DFT results

Calculations on L12 MnZn3 with GGA-PBEsol yield a plasma energy ħω_p per spin of 2.6 eV, a single-spin density of states at the Fermi energy of 0.19 per eV per atom, an electron–phonon coupling constant λ for each spin channel of 0.17 and a spin-resolved λtr (either spin channel) of 0.19.
With r2SCAN meta-GGA, we obtain for Zr6Pt7Al16 in Fm-3m a ħω_p of 2.7 eV, a r.m.s. band velocity at the Fermi level of 0.37 ×10⁶ m/s, a total DOS at the Fermi level (both spins) of 0.35 per eV per atom, an electron–phonon coupling constant λ of 0.53, a λtr of 0.44 and a phonon energy at 50% of the integrated transport EPC strength λtr of 14 meV.
Calculations on TiP-type ZrAs with r2SCAN meta-GGA yield a ħω_p of 2.9 eV, a r.m.s. band velocity at the Fermi level of 0.44 ×10⁶ m/s, an Allen–Dynes logarithmically averaged phonon energy of 17 meV, a root-mean-square phonon energy ħω_2 weighted by electron–phonon coupling of 20 meV, an electron-phonon coupling constant λ times mean square phonon energy of 100 meV² and a phonon energy at which the cumulative electron-phonon coupling λ(ω) reaches half its total of 18 meV.
With PBEsol + SOC, we obtain for SnTaS2 in P6_3/mmc a ħω_p of 4.4 eV, a r.m.s. band velocity at the Fermi level of 0.67 ×10⁶ m/s, an Allen–Dynes logarithmically averaged phonon energy of 12 meV, a root-mean-square phonon energy ħω_2 weighted by electron–phonon coupling of 18 meV, an electron-phonon coupling constant λ times mean square phonon energy of 170 meV² and a phonon energy at which the cumulative electron-phonon coupling λ(ω) reaches half its total of 12 meV.
Calculations on rock-salt NbC in Fm-3m with r2SCAN meta-GGA yield a ħω_p of 7.7 eV, a r.m.s. band velocity at the Fermi level of 0.85 ×10⁶ m/s, a total DOS at the Fermi level (both spins) of 0.35 per eV per atom, an electron–phonon coupling constant λ of 1.00, a λtr of 1.34 and a phonon energy at 50% of the integrated transport EPC strength λtr of 19 meV. Measurements on NbC (Fm-3m) find an electron–phonon coupling constant of 0.6 (rock salt, powder, by McMillan's formula, specific heat and Tc with McMillan formula).
Calculations on La6Pd13Zn4 in Im-3m with r2SCAN meta-GGA yield a ħω_p of 2.7 eV, a r.m.s. band velocity at the Fermi level of 0.38 ×10⁶ m/s, a total DOS at the Fermi level (both spins) of 0.37 per eV per atom, an electron–phonon coupling constant λ of 0.25, a λtr of 0.25 and a phonon energy at 50% of the integrated transport EPC strength λtr of 10 meV.
With PBEsol + SOC, we obtain for Y3HfN4 in Cmmm an ωp (E ∥ a) of 5.0 eV, a b-axis plasma energy of 4.8 eV and an ωp (E ∥ c) of 5.0 eV.
With r2SCAN meta-GGA, we obtain for TiNb3Ga2C2 in P3m1 an ωp (E ∥ a) of 3.9 eV and an ωp (E ∥ c) of 2.3 eV.
Calculations on Mg6Cu16Si7-type Zr6Ni16Ge7 with r2SCAN meta-GGA yield a ħω_p of 1.9 eV, a r.m.s. band velocity at the Fermi level of 0.20 ×10⁶ m/s, an Allen–Dynes logarithmically averaged phonon energy of 20 meV, a root-mean-square phonon energy ħω_2 weighted by electron–phonon coupling of 22 meV, an electron-phonon coupling constant λ times mean square phonon energy of 110 meV² and a phonon energy at which the cumulative electron-phonon coupling λ(ω) reaches half its total of 21 meV.
With PBEsol + SOC, we obtain for Ta5Se2 in I4/mmm a ħω_p of 3.6 eV, a r.m.s. band velocity at the Fermi level of 0.39 ×10⁶ m/s, a total DOS at the Fermi level (both spins) of 0.60 per eV per atom, an electron–phonon coupling constant λ of 0.52, a λtr of 0.46 and a phonon energy at 50% of the integrated transport EPC strength λtr of 15 meV.
Calculations on TiAl3-type Pd3In in I4/mmm with r2SCAN meta-GGA yield an ωp (E ∥ a) of 5.6 eV and an ωp (E ∥ c) of 6.5 eV.
Calculations on MgPd2 in Pnma with r2SCAN meta-GGA yield a ħω_p of 4.7 eV, a r.m.s. band velocity at the Fermi level of 0.79 ×10⁶ m/s, a total DOS at the Fermi level (both spins) of 0.20 per eV per atom, an electron–phonon coupling constant λ of 0.09, a λtr of 0.09 and a phonon energy at 50% of the integrated transport EPC strength λtr of 14 meV.
With r2SCAN meta-GGA, we obtain for Y2B3C2 in Cmmm a ħω_p of 4.7 eV, a r.m.s. band velocity at the Fermi level of 0.59 ×10⁶ m/s, an Allen–Dynes logarithmically averaged phonon energy of 38 meV, a root-mean-square phonon energy ħω_2 weighted by electron–phonon coupling of 54 meV, an electron-phonon coupling constant λ times mean square phonon energy of 1600 meV² and a phonon energy at which the cumulative electron-phonon coupling λ(ω) reaches half its total of 44 meV.
Calculations on MgCu4In in F-43m with r2SCAN meta-GGA yield a ħω_p of 6.9 eV, a r.m.s. band velocity at the Fermi level of 0.77 ×10⁶ m/s, a total DOS at the Fermi level (both spins) of 0.44 per eV per atom, an electron–phonon coupling constant λ of 0.37, a λtr of 0.37 and a phonon energy at 50% of the integrated transport EPC strength λtr of 13 meV.
Calculations on Zr8RhPd3 in P4/mmm with r2SCAN meta-GGA yield a ħω_p of 4.0 eV, a r.m.s. band velocity at the Fermi level of 0.42 ×10⁶ m/s, an Allen–Dynes logarithmically averaged phonon energy of 12 meV, a root-mean-square phonon energy ħω_2 weighted by electron–phonon coupling of 14 meV, an electron-phonon coupling constant λ times mean square phonon energy of 100 meV² and a phonon energy at which the cumulative electron-phonon coupling λ(ω) reaches half its total of 10 meV.
Calculations on Pt5InAs in P4/mmm with PBEsol + SOC yield an ωp (E ∥ a) of 2.6 eV and an ωp (E ∥ c) of 3.2 eV.
Calculations on LuZnSn2 in P4/nmm with r2SCAN meta-GGA yield a ħω_p of 5.6 eV, a r.m.s. band velocity at the Fermi level of 0.85 ×10⁶ m/s, a total DOS at the Fermi level (both spins) of 0.36 per eV per atom, an electron–phonon coupling constant λ of 0.66, a λtr of 0.68 and a phonon energy at 50% of the integrated transport EPC strength λtr of 8.1 meV.
Calculations on L21 YAu2In with PBEsol + SOC yield a ħω_p of 6.1 eV, a r.m.s. band velocity at the Fermi level of 0.83 ×10⁶ m/s, a total DOS at the Fermi level (both spins) of 0.42 per eV per atom, an electron–phonon coupling constant λ of 0.81, a λtr of 0.86 and a phonon energy at 50% of the integrated transport EPC strength λtr of 4.5 meV.
Calculations on hP12-WB2 in P63/mmc with r2SCAN meta-GGA yield an ωp (E ∥ a) of 5.2 eV and an ωp (E ∥ c) of 6.7 eV.
Calculations on Sc4SbS2 in Cmcm with PBEsol + SOC yield a ħω_p of 2.1 eV, a r.m.s. band velocity at the Fermi level of 0.30 ×10⁶ m/s, an Allen–Dynes logarithmically averaged phonon energy of 15 meV, a root-mean-square phonon energy ħω_2 weighted by electron–phonon coupling of 22 meV, an electron-phonon coupling constant λ times mean square phonon energy of 120 meV² and a phonon energy at which the cumulative electron-phonon coupling λ(ω) reaches half its total of 17 meV.
Calculations on Sc4ZrN5 in Immm with r2SCAN meta-GGA yield a ħω_p of 4.2 eV, a r.m.s. band velocity at the Fermi level of 0.76 ×10⁶ m/s, an Allen–Dynes logarithmically averaged phonon energy of 46 meV, a root-mean-square phonon energy ħω_2 weighted by electron–phonon coupling of 51 meV, an electron-phonon coupling constant λ times mean square phonon energy of 750 meV² and a phonon energy at which the cumulative electron-phonon coupling λ(ω) reaches half its total of 54 meV.
With PBEsol + SOC, we obtain for Ca2Pt2Ga in C2/c a ħω_p of 2.1 eV, a r.m.s. band velocity at the Fermi level of 0.32 ×10⁶ m/s, a total DOS at the Fermi level (both spins) of 0.34 per eV per atom, an electron–phonon coupling constant λ of 0.25, a λtr of 0.23 and a phonon energy at 50% of the integrated transport EPC strength λtr of 12 meV.
With r2SCAN meta-GGA, we obtain for LaAl4 in I4/mmm a ħω_p of 5.1 eV, a r.m.s. band velocity at the Fermi level of 0.64 ×10⁶ m/s, an Allen–Dynes logarithmically averaged phonon energy of 15 meV, a root-mean-square phonon energy ħω_2 weighted by electron–phonon coupling of 22 meV, an electron-phonon coupling constant λ times mean square phonon energy of 250 meV² and a phonon energy at which the cumulative electron-phonon coupling λ(ω) reaches half its total of 13 meV.
With PBEsol + SOC, we obtain for CaLaPt2 in Amm2 a ħω_p of 4.0 eV, a r.m.s. band velocity at the Fermi level of 0.52 ×10⁶ m/s, a total DOS at the Fermi level (both spins) of 0.52 per eV per atom, an electron–phonon coupling constant λ of 0.28, a λtr of 0.28 and a phonon energy at 50% of the integrated transport EPC strength λtr of 9.7 meV.